DFT results

| formula | symmetry | system | functional | remark | result | experiment |
|---|---|---|---|---|---|---|
| Ir2AuZn3 | #123 | - | PET-OMAD-S (machine-learned potential) | without LO-TO splitting | top zone-centre optical mode 224 cm-1 | - |
| MgAuAl | #63 | - | optB88-vdW | - | density of states within about 0.2 eV of the Fermi energy 0.280 states/eV per atom | - |
| MgPtCu2 | #123 | - | LDA | - | calculated band gap 0.0 eV | - |
| CoRh3O8 | #166 | - | r²SCAN | - | density of states within about 0.4 eV of the Fermi energy 0.705 states/eV per atom; electron spin polarization in an energy window around E_F -26.40 %; largest local magnetic moment (spin contribution) 0.501 Bohr magnetons | - |
| K2NaLiTe2 | P-4m2 | - | GGA-PBEsol | doubtful | hole effective mass (harmonic mean over directions) 0.650 mₑ | - |
| Mn4GaAl | #65 | -2.4% (001) biaxial strain | r²SCAN | without LO-TO splitting | top zone-centre optical mode 401 cm-1 | - |
| ScNi5 | #216 | -0.8% (111) biaxial strain | PET-OMAD-S (machine-learned potential) | - | volume 12 A^3/atom | unstrained ScNi5 (P6/mmm): volume = 12.34 Å³/atom (diffraction) |
| RbKAu2C4 | I4/mmm | - | PET-OMat-S+D3(BJ) (machine-learned potential) | - | largest normal-mode wavenumber at the simulation cell's Brillouin-zone center 1988 cm-1; enthalpy of mixing ΔH_mix from the P4/mmm end members KAuC2 and RbAuC2 5.111 meV per atom | - |
| W2NbMo5 | #12 | - | MACE-MPA-0 (machine-learned potential) | without LO-TO splitting | top zone-centre optical mode 256 cm-1 | - |
| Sr2Ca4TeSe5 | #5 | shear strain of +1.12% between the [100] and [010] directions | HSE | - | average nearest-neighbour interatomic distance 3.006 Å; shortest Te nearest-neighbour distance 3.083 Å; d_max from Te to its first coordination shell 3.226 Å | - |
| Na2SrI4 | #12 | - | GGA-PBEsol | without LO-TO splitting | top zone-centre optical mode 159 cm-1 | - |
| Ca2LaTaO6 | #12 | - | r²SCAN | - | hole effective mass (harmonic mean over directions) 2.346 mₑ | - |
| HgBe3S2Se2 | #25 | -0.8% (001) biaxial strain | HSE | - | calculated E_g^dir 2.393 eV | - |
| Cr2Sn | #139 | - | GGA-PBEsol | - | bulk elastic modulus 192 GPa | - |
| SrAl2SnSi | #107 | - | GGA-PBEsol | - | electrical resistivity at 300 K 34 μΩ cm | - |
| BaCaCu4Si4 | #65 | - | rMS-RPBEl | - | density of states within about 0.2 eV of the Fermi energy 0.376 states/eV per atom | - |